Simulation summary

1. ordered SnSe0.5Te0.5 (C2/m, monoclinic): DFT-PBEsol minimum nearest-neighbour distance 2.984 Å
2. SrIn2P2 (P63/mmc, hexagonal): DFT-PBEsol a 4.093 Å, lattice parameter c 17.74 Å, theoretical density 4.893 g/cc, mean distance to the closest neighbouring atom 2.705 Å, minimum nearest-neighbour distance 2.620 Å; vs experiment: a = 4.095, c = 17.812 Å (hexagonal layered, single crystal, quoted from earlier crystal growth work)
3. CrNbC2, thin film exposing the (11-20) face, about 7 Å thick (on the ordered crystal's own axes), with Hf for the outermost Cr: DFT-r2SCAN (remark: doubtful) density of states within about 0.2 eV of the Fermi energy 0.480 states/eV per atom
4. ordered HfS1.8Se0.2 (P3m1, trigonal): HSE06@PBE calculated widest DOS gap near the Fermi level E_F 1.221 eV, calculated gap between the highest occupied and lowest unoccupied levels 1.221 eV
5. NbC(110) (F-43m, cubic), 5.1 Å film: PW91 (remark: doubtful: it includes the strain energy of another functional's geometry) γ_surf 1.94 J/m^2; vs experiment: NbC (Fm-3m): mean surface energy = 2.35 J/m²
6. Fe5Ni2 (C2/m), (100) surface, 8.2 Å film: DFT-PBEsol magnetic moment 2.01 Bohr magnetons per atom
7. pyrite IrO2: DFT (LDA) density of states within about 0.4 eV of the Fermi energy 0.608 states/eV per atom
8. K2HgO2(100) (I4/mmm, tetragonal), 3.9 Å film: DFT-PBEsol EA 0.89 eV
9. NiAs-type CrSb(10-10), 7.0 Å film: DFT-PBE vacuum work function 4.82 eV
10. ordered Ba0.75Ca0.25ZrO3 (P-42m, tetragonal): rigid-ion Morse (force field) highest Gamma-point phonon wavenumber of the calculated cell 951.2 1/cm
11. ordered W0.25Mo0.75SeS0.5Te0.5 (Pm, monoclinic): HSE06@PBE calculated bandgap 1.20 eV
12. NbW3S4Se4 (Cm, monoclinic), 2D slab, 2 layers: DFT (LDA) calculated bandgap 0.00 eV
13. Cd2HgS3 (Cmc21): DFT-r2SCAN average distance from Hg to its 4 nearest neighbors 2.569 Å
14. K2TlLi3I3Br3 (Cm, monoclinic): rev-vdW-DF2 (remark: doubtful: it includes the strain energy of another functional's geometry) enthalpy of mixing ΔH_mix from the R3m end members TlLiIBr and KLiIBr 0.021 meV atom⁻¹
15. ordered GeS0.4Te0.6(010) (Cm, monoclinic), 6.0 Å film: DFT-PBE EA 4.09 eV
16. MnFe2Ni3 (Pmmm, orthorhombic): PET-OMat-S (machine-learned potential) Hill shear modulus 62.57 GPa, modulus of elasticity (Hill average) 154.5 GPa
17. Al5InSb6(10-10) (P31m, trigonal), 6.5 Å film: DFT (LDA) ionization potential 5.25 eV
18. Zn2BVAs4(100) (I-4, tetragonal), 5.3 Å film: PW91 ionization potential 4.76 eV
19. ordered NbS1.5Se0.5 (P3m1, trigonal), Ta incorporated on the Nb sublattice (next to 6 S), 1 in 8: GFN1-xTB (tight binding) (remark: doubtful: the cells may differ in a second way, such as a distortion that only some of them made, so their differences needn't come from the stated change) density of states within about 0.4 eV of the Fermi energy 0.936 states/eV per atom
20. SrSi2 (P4332): revTPSS calculated bandgap 0.00 eV; vs experiment: band gap = 0.04 eV (infrared optical conductivity)
21. ordered Sn0.5Ge0.25Si0.25O2 (Cmmm, orthorhombic), neutral interstitial H, 24-atom cell, from the pure elements: MACE-MPA-0+D3(BJ) (machine-learned potential) formation energy E_f 0.13 eV
22. CaCuP (P63/mmc, hexagonal), Si incorporated on the P sublattice, 1 in 8: DFT-PBEsol substitutional energy 1.42 eV
23. TiW2(001) (Fmmm, orthorhombic), 6.7 Å film: DFT-PBE calculated bandgap 0.00 eV
24. HfNbZr2O8 (Fmm2), neutral H interstitial, 24-atom cell: DFT-PBE (remark: doubtful) density of states within about 0.4 eV of the Fermi energy 0.185 states/eV per atom
25. ordered MgSn0.5Si0.5N2 (P21, monoclinic): DFT-PBE volume 12.4 Å³ per atom
26. ordered GaTe0.5Se0.5 (R3m, rhombohedral): PBEsol+D3(BJ)+SOC calculated bandgap 0.23 eV; vs experiment: GaTe0.5Se0.5 (alloy, monoclinic, C2/m): band gap = 1.8 eV (nanostructure, photoluminescence)
27. ordered Hf0.25Zr0.5Ti0.25O2 (I-4, tetragonal), neutral Zr vacancy defect (8-fold site), 24-atom cell, from the pure elements: DFT-PBEsol (remark: doubtful: the run may have ended in a false, metastable or unconverged electronic or spin state) formation energy E_f 16.95 eV
28. ordered Ga0.75Al0.25As(11-20) (R3m, rhombohedral), 8.0 Å film: DFT-PBEsol ionization potential 5.08 eV
29. B27 TiSi(001), 5.0 Å film: DFT-PBE (remark: doubtful: it includes the strain energy of another functional's geometry) γ_surf 2.46 J/m^2
30. AgCuAl2 (P2/m, monoclinic): DFT-PBEsol density of states within about 0.4 eV of the Fermi energy 0.346 states/eV per atom
31. NbTiN2 (P4/mmm, tetragonal): DFT-r2SCAN density of states within about 0.4 eV of the Fermi energy 0.447 states/eV per atom
32. TaWMoP3 (P3m1, trigonal), neutral Ta self-interstitial, 24-atom cell: DFT-r2SCAN density of states within about 0.4 eV of the Fermi energy 0.427 states/eV per atom